Hf3GeO in Cmcm, orthorhombic, -2.4% uniaxial strain along [100]
functional: GGA-PBEsol
atomic volume: 15.8 Å³ per atom

Hg2GeTe4 in I-4, tetragonal
functional: r²SCAN
atomic volume: 33.6 Å³ per atom

Si2CN4 in Aea2
functional: GFN1-xTB (tight binding)
atomic volume: 14.3 Å³ per atom

Mg2CdZnS4 in P3m1, trigonal, P3m1 order with 40% unlike pairs
functional: r²SCAN
atomic volume: 22.5 Å³ per atom

D022 TaPd3 in I4/mmm, +2.4% uniaxial strain along [100]
functional: EAM (force field)
atomic volume: 15.7 Å³ per atom
experiment: unstrained TaPd3 (I4/mmm): volume 15.01 Å³/atom (diffraction)

SrCd2Cl6 in C2/m, monoclinic
functional: SevenNet-l3i5+D3(BJ) (machine-learned potential)
atomic volume: 28.4 Å³ per atom

BaCu6As2 in P4/mmm, tetragonal
functional: r²SCAN
atomic volume: 17.0 Å³ per atom

RuPd5 in C2/m, monoclinic, +0.8% uniaxial strain along [100]
functional: SOGGA
atomic volume: 14.2 Å³ per atom